1. Be2Cd4S3Se3 (P3m1): HSE06 calculated direct gap E_g,dir 2.021 eV
2. 2H delafossite copper indium oxide: HSEsol calculated electronic band gap 1.80 eV
3. PbCdAsCl (P3m1), P = 3 GPa: rev-vdW-DF2 volume 25.0 Å³ per atom
4. SiBr4 (P-43m): r2SCAN+rVV10 volume 34.4 Å³ per atom [experimental value: SiBr4 (P21/c): volume = 33.91 Å³/atom (147 K, diffraction)]
5. tsumoite (bismuth monotelluride), (0001)-plane biaxial strain: -1.2%: LDA energy difference ΔE with respect to the unstrained lattice 2.173 meV/atom, mean in-plane stress (negative in compression) -0.882 GPa
6. CaAl2ZrO6 (R32): GGA-PBEsol electron effective mass 1.79 m₀
7. cubic strontium zirconate (Pm-3m): LDA G_H 101.9 GPa, aggregate Young's modulus Y (VRH) 256.5 GPa, single-crystal elastic constant C11 376.8 GPa, single-crystal elastic constant C12 77.03 GPa, single-crystal elastic constant C44 78.38 GPa [experimental value: SrZrO3 (perovskite, Pnma): Young's modulus = 170 GPa]
8. SnTaBa2O6 (P4/mmm), (001) in-plane biaxial strain of +3.6%, no out-of-plane cell relaxation: WC near-Fermi-level density of states (DOS, window half-width ≈ 0.2 eV) 0.095 states/eV per atom
9. AlInCu2O4 (P-3m1): GGA-PBEsol S-wave velocity of the polycrystalline material 2.858 km/s, Debye temperature from elastic constants 421.0 K
10. Co3PtSi4 (R3), +1% uniaxial strain along [0001]: GGA-PBE volume 11.9 Å³ per atom
11. AgLaSeTe (R3m), P = 4 GPa: PBE+D3(BJ) (remark: doubtful: the cells may differ in a second way, such as a distortion that only some of them made, so their differences needn't come from the stated change) volume 25.0 Å³ per atom
12. Ga8PAs6Sb (Pmm2), (001)-plane biaxial strain: -2%: PBEsol+D3(BJ) hole eff. mass (directional harmonic avg.) 0.080 m₀
13. 21R-silicon carbide (R3m), +3% strain applied along the [1-100] axis: GGA-PBEsol mean lateral strain ε_lat -0.423 %
14. V3WC4 (P-3m1): PET-MAD-S 1.6 (machine-learned potential) volume 9.5 Å³ per atom
15. alpha-lithium gallate (R-3m): MACE-MPA-0 (machine-learned potential) (remark: without LO-TO splitting) ω_max(Γ) 555 cm-1
16. rubidium hexabromoantimonate(IV) (Fm-3m), (001)-plane biaxial strain: -3%: GGA-PBEsol near-Fermi-level density of states (DOS, window half-width ≈ 0.2 eV) 0.301 states/eV per atom, energy difference ΔE with respect to the unstrained lattice 4.750 meV/atom, mean in-plane stress (negative in compression) -0.778 GPa